DFT results

- orthorhombic Ba3O9SnZr2 (Cmmm): r²SCAN lattice constant a 5.902 Å, lattice constant b 17.70 Å, lattice constant c 4.194 Å, density 6.496 g/cm³, mean distance to the nearest neighbour 2.251 Å, mean distance from Ba to its 12 nearest neighbours 2.956 Å
- AuFeTe2 (P-3m1), (10-10) surface, 7.2 Å film: PW91 (remark: doubtful) density of states within about 0.2 eV of the Fermi level 1.073 states/eV per atom
- Sc2S3 (C2/m), Se substituting for S (site 1 of 2), 1 in 18: PBEsol lattice constant a 6.326 Å, lattice constant b 10.96 Å, lattice constant c 6.304 Å, mean distance from the doped site to its 4 nearest neighbours 2.656 Å, change in volume per atom 0.697 %
- Li2PbGeS4 (I-42m): HSE06 theoretical widest gap near the Fermi level 3.033 eV, theoretical gap between filled and empty levels 3.033 eV [experiment: optical gap 2.41 eV (reported as an indirect gap, at an unstated temperature)]
- 4H-cadmium diiodide (P6_3mc), 2D slab, 2L: PBE+D3(BJ) electron affinity 3.95 eV
- Cs2LiInCl6 (Fm-3m), O substituting for Cl, 8.33% O: PBEsol net spin moment of the cell 1 μB, largest spin moment on one atom 0.729 μB
- rhombohedral cadmium metastannate (0001) surface, slab thickness = 19.7 Å: LDA mean distance to the nearest neighbour 2.069 Å, distance between the film's outermost nuclei 17.70 Å, shortest distance between two atoms 2.024 Å
- tetragonal hafnium(IV) oxide (100) surface (P4_2/nmc), slab thickness = 5.4 Å: WC ionization potential 4.64 eV
- orthorhombic ordered TiSi0.5Ge0.5 (100) surface (Pmn2_1), slab thickness = 5.5 Å: rSCAN density of states within about 0.2 eV of the Fermi level 0.460 states/eV per atom
- 3R-tungsten(IV) sulfide: optB88-vdW hole mass (harmonic mean over directions) 0.668 m_e [experiment: WS2 (single layer, P63/mmc): hole mass 0.4 m_e (monolayer, film, 110 K, ARPES)]
- cuprite-type disilver oxide (111) surface, slab thickness = 8.1 Å: PBEsol surface energy 0.60 J/m²
- tetragonal Al2IrRh (P4/mmm), Al_{Rh} (q = 0), pure-element reservoirs, 32-atom supercell: PBEsol defect formation energy 2.73 eV
- hexagonal LuPtSn (P-62m): PBE volume 21.3 Å³ per atom
- tetragonal ordered Mo0.25W0.75Se3 (P4): GFN1-xTB (tight binding) (remark: doubtful: the cell and its end members may not have kept one structure) energy of mixing from WSe3 and MoSe3 in the P4/ncc structure -4.076 meV/atom
- orthorhombic Ag3Sn (100) surface, slab thickness = 9.8 Å: PET-OMAD-S (machine-learned potential) surface energy 0.77 J/m²
- ZrMoN2 (P-6m2), (11-20) surface, 6.0 Å film: PBE mean distance to the nearest neighbour 2.070 Å, distance between the film's outermost nuclei 4.646 Å, shortest distance between two atoms 1.990 Å
- alpha-SnO (P4/nmm), sheet, 5 layers: PBE+D3(BJ) cleavage energy 0.58 J/m²
- orthorhombic CoFe (Cmmm): EAM (force field) volume 11.4 Å³ per atom [experiment: CoFe (Pm-3m): volume 11.66 Å³/atom (diffraction)]
- PbCl2-type calcium difluoride (010) surface, slab thickness = 8.9 Å: PBEsol+D3(BJ) (remark: doubtful: it includes the strain energy of another functional's geometry) surface energy 0.93 J/m² [experiment: CaF2 (phase not stated): surface energy 0.45 J/m² (78 K)]
- BiS3Sb3Te3, Bi_{Te} (q = 0) (site 2 of 3) in a sheet, pure-element reservoirs, 20-atom supercell: PBE (remark: doubtful) defect formation energy 0.90 eV
- trigonal STe2Zn3 (11-20) surface (P3m1), slab thickness = 8.3 Å: PBEsol ionization potential 5.40 eV
- monoclinic scandium sesquioxide (100) surface, slab thickness = 10.8 Å: PBE electron affinity 2.31 eV
- YCd4SbSO3 (P4mm): PBEsol (remark: doubtful: it includes the strain energy of another functional's geometry) energy of mixing from YCd4SbO4 and YCd4SbS4 in the P4/mmm structure 49.15 meV/atom
- trigonal ordered In0.5Ga0.5Sb (11-20) surface (P3m1), slab thickness = 8.9 Å: PW91 electron affinity 3.86 eV